DFT results

HSE gives KLaTi$_{2}$O$_{6}$ in Imm2, no. 44 a computed smallest direct gap of 3.549 eV.
rev-vdW-DF2 predicts that CsRb$_{2}$KS$_{2}$ in P$\bar{4}$m2, no. 115 (+3.6% [100] uniaxial strain, lateral dimensions fixed) has a computed smallest direct gap of 1.777 eV.
HSE gives Sr$_{2}$CaO$_{3}$ in P$\bar{3}$m1, no. 164 a computed smallest direct gap of 5.064 eV.
optB88-vdW predicts that AlGaO$_{2}$Cl$_{2}$ in Pmm2, no. 25 has a computed smallest direct gap of 4.204 eV.
r²SCAN gives Cu$_{2}$HfSe$_{3}$ in C2/m, no. 12 a computed smallest direct gap of 0.808 eV.
HSE gives lithium indium disulfide in P3m1, no. 156 a computed smallest direct gap of 3.532 eV and a hole mass (harmonic mean over directions) of 0.627 m_e. As measured, LiInS2 (orthorhombic, Pna21) has a band gap of 3.57 eV (direct).
r²SCAN predicts that Cu3AsS4 in Pmn21 has a computed smallest direct gap of 0.157 eV. When Cu3AsS4 (Pmn21) is measured, the smallest direct gap is 1.44 eV (optical and photocurrent spectra).
HSE12 predicts that HfZrPtS$_{6}$ in P3m1, no. 156 has a computed smallest direct gap of 2.326 eV.
evGW0@r2SCAN gives SrCaAl$_{2}$Si$_{2}$O$_{8}$F$_{2}$ in C2, no. 5 ((010) biaxial strain, ε$_{∥}$ = -2.25%, ε$_{⊥}$ = 0) a computed smallest direct gap of 8.745 eV.
HSE gives Th2N2Se in P-3m1 a computed smallest direct gap of 2.458 eV.
HSE predicts that calcium difluoride in Fm$\bar{3}$m, no. 225 (uniaxial [111] strain of -1.5%) has a computed smallest direct gap of 9.699 eV. As measured, unstrained CaF2 (Fm-3m) has a smallest direct gap of 12.1 eV (far-UV reflectance).
HSE12 predicts that MgTe in F-43m (+1% uniaxial strain along [001]) has a computed smallest direct gap of 3.496 eV. Measurements on unstrained MgTe (F-43m) find a band gap of 3.5 eV (quoted in the Experimental column of Table 1).
B3PW91 predicts that stannite Cu2CdGeSe4 in I-42m has a computed smallest direct gap of 1.148 eV. Experimentally, it has a band gap of 1.2 eV (tetragonal stannite, single crystal, 300 K, optical absorption).
DD-RSH-CAM+SOC gives Zn$_{2}$Ge$_{2}$P$_{2}$SbAs in P1, no. 1 (+0.8% (001) biaxial strain) a computed smallest direct gap of 1.028 eV.
HSE predicts that Rb$_{2}$CdZnF$_{6}$ in Fm$\bar{3}$m, no. 225 has a computed smallest direct gap of 5.602 eV.
HLE16 gives Cd5HgS4Te2 in P1 a computed smallest direct gap of 1.323 eV.
HSE predicts that NaSrHgBi in F-43m has a computed smallest direct gap of 0.597 eV.
GW (G₀W₀@HSE06) predicts that MgCd$_{2}$WO$_{6}$ in R3, no. 146 (remark: doubtful: differences from other cells or methods may come from unequal k-meshes, smearings or other settings) has a computed smallest direct gap of 4.251 eV.
r²SCAN predicts that Y4Te3SeS3 in C2 has a computed smallest direct gap of 1.785 eV.
HSE gives YAlF$_{6}$ in Fm$\bar{3}$m, no. 225 (+3% (001) biaxial strain) a computed smallest direct gap of 9.215 eV, an energy relative to the unstrained cell of 21.34 meV/atom and a mean in-plane stress, positive in tension of 6.727 GPa.
LDA gives RbBrCl2 in R-3m a computed smallest direct gap of 2.466 eV.
DD-RSH-CAM predicts that LiTiNO in P-6m2 (on the lattice of LiZrNO) has a computed smallest direct gap of 1.749 eV.
AM05 gives Zr4PdPt3Ge4 in P-43m a computed smallest direct gap of 1.008 eV.
GGA-PBEsol predicts that Ba3HfZrSnO9 in P3m1 has a computed smallest direct gap of 4.324 eV.
WC gives MgZn$_{3}$S$_{2}$Te$_{2}$ in C2, no. 5 (uniaxial [100] strain of +1.6%) a computed smallest direct gap of 1.499 eV.
HSE predicts that 3C-carborundum in F$\bar{4}$3m, no. 216 (+0.5% (111) biaxial strain) has a computed smallest direct gap of 5.730 eV. Measurements on unstrained SiC (3C, F-43m) find a smallest direct gap of 5.8 eV (X5v-X1c critical point transition, assigned with band calculation, reflectivity).
HSE predicts that kesterite Cu$_{2}$ZnGeTe$_{4}$ (uniaxial [100] strain of +1%) has a computed smallest direct gap of 0.718 eV.
HSE gives InAl3SbAs3 in P3m1 (+3% biaxial strain in the (10-10) plane) a computed smallest direct gap of 0.707 eV, an energy relative to the unstrained cell of 18.73 meV/atom and a mean in-plane stress, positive in tension of 3.746 GPa.
HSE06+D3(BJ) gives trigonal elemental selenium ((0001) biaxial strain, ε$_{∥}$ = -3%, ε$_{⊥}$ = 0) a computed smallest direct gap of 1.630 eV. As measured, unstrained Se (P3221) has a smallest direct gap of 1.95 eV (at an unstated temperature).
r2SCAN+D3(BJ) gives Ga$_{4}$CO$_{4}$ in I$\bar{4}$, no. 82 a computed smallest direct gap of 2.606 eV.
M06-2X predicts that Al$_{4}$P$_{2}$AsSb in Amm2, no. 38 (+0.75% (001) biaxial strain) has a computed smallest direct gap of 3.471 eV.
r²SCAN predicts that MgHgZnSe3 in P3m1 has a computed smallest direct gap of 0.736 eV.